Within r²SCAN, GdRhTe (space group Pnma, no. 62) (remark: the magnetic order is undecided) is found to have a largest atomic moment of 7.04 μB, a magnetisation of 1.25 T, a size of the spin polarisation at Fermi level of 70 % and a lead of parallel spins over the best other order of 1 meV per magnetic atom.

Within r2SCAN+U, Ni2Ge3O8 (space group C2/m, no. 12) is found to have a largest atomic moment of 1.68 μB, a magnetisation of 0.00 T and a lead of parallel spins over the best other order of -2 meV per magnetic atom.

La2ScSi2 (space group P4/mbm) was studied in r2SCAN+rVV10, where its largest atomic moment equals 0.14 μB, its magnetisation equals 0.04 T and its size of the spin polarisation at Fermi level equals 8 %.

Fe13Pb2 (space group P-1) was studied in r²SCAN, where its largest atomic moment equals 2.91 μB, its magnetisation equals 2.02 T, its size of the spin polarisation at Fermi level equals 46 % and its lead of parallel spins over the best other order equals 72 meV per magnetic atom.

Within r²SCAN, Mn3C (trimanganese carbide) (space group Pnma, no. 62) (remark: the magnetic order is undecided) is found to have a largest atomic moment of 2.86 μB, a magnetisation of 0.73 T and a size of the spin polarisation at Fermi level of 18 %.

KTa2Te4 (space group Pmm2, no. 25) was studied in r2SCAN+rVV10, where its largest atomic moment equals 0.33 μB, its magnetisation equals 0.00 T and its lead of parallel spins over the best other order equals -21 meV per magnetic atom.

GdAuTe2 (space group P-421m, no. 113) was studied in r²SCAN (remark: the magnetic order is undecided), where its largest atomic moment equals 7.02 μB, its magnetisation equals 0.00 T and its lead of parallel spins over the best other order equals -1 meV per magnetic atom.

Ti4AgCdC2 (space group P-6m2, no. 187) was studied in r²SCAN (remark: the magnetic order is undecided), where its largest atomic moment equals 0.11 μB, its magnetisation equals 0.06 T and its size of the spin polarisation at Fermi level equals 19 %.

Within r²SCAN, quadruple perovskite LaCu3Cr4O12 is found to have a largest atomic moment of 2.11 μB, a magnetisation of 0.00 T and a lead of parallel spins over the best other order of -158 meV per magnetic atom. Experimentally, it has an ordered moment of 1.6 μB (for Cr, 5 K, neutron powder diffraction).

Within r²SCAN, Y3CTe (space group Cmcm) (remark: the magnetic order is undecided) is found to have a largest atomic moment of 0.04 μB, a magnetisation of 0.05 T and a size of the spin polarisation at Fermi level of 7 %.

Within r2SCAN+U, 2H-silver iron oxide (space group P63/mmc, no. 194) is found to have a largest atomic moment of 4.01 μB, a magnetisation of 0.00 T and a lead of parallel spins over the best other order of -13 meV per magnetic atom.

Within r²SCAN, MnIrSi (space group Pnma, no. 62) is found to have a largest atomic moment of 3.86 μB, a magnetisation of 0.00 T, a size of the spin polarisation at Fermi level of 0.00 % and a lead of parallel spins over the best other order of -24 meV per magnetic atom. Experiment gives MnIrSi (Pnma) an ordered moment of 3.8 μB (for Mn, non-collinear cycloidal magnetic structure, neutron scattering).